Calculated properties

compound	space group	system	method	result	experiment
Ta3Zn2N	P4132	-	r²SCAN	theoretical density 13.61 g/cm3; signed distance to the hull of all other phases (positive above) 14 meV per atom; cohesive energy per atom 5.88 eV atom⁻¹; N(EF) 0.16 per eV per atom	-
ordered Sn0.5Si0.5	F-43m	-	r²SCAN	modulus of rigidity 42 GPa; elastic modulus (E) 103 GPa	-
Zr5Ge4	P41212	(211) surface	r²SCAN	surface energy γ 1.82 J m-2	-
HfNb5C4	C2/m	-	r²SCAN	modulus of rigidity 116 GPa; elastic modulus (E) 299 GPa	-
YBiO3	R3c	-	a fit to the RPA's screening (on r2SCAN's bands)	reciprocal screening length 1.33 Å⁻¹	-
Au2V2O7	C2/c	-	r2SCAN+U	enthalpy of formation -1.43 eV atom⁻¹	-
Hf2CuGe4(131) surface	Cmcm	-	r²SCAN	surface energy γ 1.50 J m-2	-
Li5AlO4 (pentalithium aluminate)	Pbca	-	r²SCAN	average volume per atom 9.2 Å3/atom	Li5AlO4 (Pmmn): volume 9.36 Å³/atom (diffraction)
CaPd3O4	Pm-3n	-	r²SCAN	modulus of rigidity 61 GPa; elastic modulus (E) 164 GPa	-
GdAg4Cd	F-43m	-	r²SCAN	incompressibility 90 GPa	-
KLaTiNbO6	F-43m	-	r²SCAN	net magnetic moment μ 0.00 Bohr magnetons per atom	-
Sr3GaN3	P63/m	-	r2SCAN+rVV10	computed minimum direct band gap 0.94 eV	-